{"compound": "PdAuGa2", "space_group": "P4/mmm", "method": "HSE06", "formation enthalpy [eV per atom]": -0.4}
{"compound": "hexagonal CeCu2Al3", "space_group": "P6/mmm", "method": "HSE06", "remark": "doubtful: it includes the strain energy of another functional's geometry", "formation enthalpy [eV per atom]": -0.6}
{"compound": "hexagonal NiZn2Al", "space_group": "P6_3/mmc", "method": "WC", "mean density of states in a window of roughly ±0.2 eV centred on EF [states/eV per atom]": 0.254}
{"compound": "orthorhombic Nb4Au", "space_group": "Fmmm", "method": "BEEF-vdW", "mean density of states in a window of roughly ±0.2 eV centred on EF [states/eV per atom]": 0.924}
{"compound": "Fe2MnPdNi4", "space_group": "P4/mmm", "method": "PBEsol", "elastic tensor component C44 [GPa]": 132.1, "ν_VRH": 0.296, "longitudinal sound velocity vl (polycrystalline) [km/s]": 5.777, "transverse sound velocity vt of the polycrystalline aggregate [km/s]": 3.108, "ΘD (elastic) [K]": 459.3}
{"compound": "monoclinic SbGaCl6", "space_group": "C2", "method": "PBEsol", "electron effective mass [m_e]": 1.56}
{"compound": "triclinic Cu2Al2SSe3", "space_group": "P1", "method": "PBEsol", "formation enthalpy [eV per atom]": -0.7}
{"compound": "Ag3GeF7", "space_group": "R3m", "system": "-1.5% uniaxial strain along [11-20]", "method": "SevenNet-l3i5 (machine-learned potential)", "total energy per atom referenced to zero strain [meV/atom]": 0.315, "uniaxial stress (tension positive) [GPa]": -0.509}
{"compound": "trigonal YLuLa2O6", "space_group": "P-3m1", "method": "vdW-DF-C09", "remark": "doubtful: it includes the strain energy of another functional's geometry", "formation enthalpy [eV per atom]": -3.6}
{"compound": "hexagonal TiFe6Ge4Si2", "space_group": "P6/mmm", "system": "uniaxial strain ∥ [1-100]: +1.5%", "method": "HSE06", "remark": "doubtful: the run may have ended in a false, metastable or unconverged electronic or spin state", "mean density of states in a window of roughly ±0.4 eV centred on EF [states/eV per atom]": 0.314, "largest single-site spin moment (m_max) [μB]": 2.691}
{"compound": "monoclinic C6H6BFO2", "space_group": "P2_1/c", "method": "rVV10", "remark": "doubtful", "electron effective mass [m_e]": 2.71}
{"compound": "triclinic K2Ga2IBr5", "space_group": "P1", "method": "PBEsol", "remark": "doubtful", "electron effective mass [m_e]": 0.40}
{"compound": "trigonal In2Al4As3P3", "space_group": "P3m1", "system": "+0.75% (0001) biaxial strain", "method": "PET-OMAD-S (machine-learned potential)", "atomic volume [Å3/atom]": 24}
{"compound": "trigonal Mg3Hg3Se2Te4", "space_group": "P3m1", "method": "r2SCAN", "ΘD (elastic) [K]": 165.4}
{"compound": "tetragonal Cs2NiBr5", "space_group": "P4/mmm", "method": "rMS-RPBEl", "remark": "doubtful: it includes the strain energy of another functional's geometry", "formation enthalpy [eV per atom]": -1.1}
{"compound": "CsRbCu6Se4", "space_group": "Cm", "method": "HSE06", "calculated direct band gap [eV]": 1.099}
{"compound": "orthorhombic BaSrAu2Sn", "space_group": "Imm2", "system": "Imm2-ordered, unlike-pair fraction 47%", "method": "r2SCAN", "mean density of states in a window of roughly ±0.4 eV centred on EF [states/eV per atom]": 0.327, "relative energy vs. the Imm2 ordering with 100% heteroatomic pairs [meV/atom]": -4.219}
{"compound": "monoclinic H2MnO2", "space_group": "C2/m", "system": "-2% (001) biaxial strain", "method": "rev-vdW-DF2", "atomic volume [Å3/atom]": 9, "experiment": "unstrained H2MnO2 (P-3m1): volume = 8.20 Å³/atom (300 K, diffraction)"}
{"compound": "rhombohedral CrSiS3", "space_group": "R-3", "method": "LDA", "remark": "not the ground state", "largest single-site spin moment (m_max) [μB]": 2.711}
{"compound": "MgPd3", "space_group": "P63/mmc", "method": "r²SCAN+rVV10", "mean density of states in a window of roughly ±0.2 eV centred on EF [states/eV per atom]": 0.956}
{"compound": "Ge2N2O", "space_group": "Cmc21", "method": "PBEsol", "calculated direct band gap [eV]": 2.848}
{"compound": "orthorhombic HfVW2N2", "space_group": "Amm2", "method": "LDA", "calculated energy band gap [eV]": 0.0}
{"compound": "tetragonal Hf3TiO8", "space_group": "I-42m", "method": "HISS+SOC", "atomic volume [Å3/atom]": 11}
{"compound": "monoclinic CaTiCl5", "space_group": "C2/c", "method": "PBEsol", "formation enthalpy [eV per atom]": -1.9}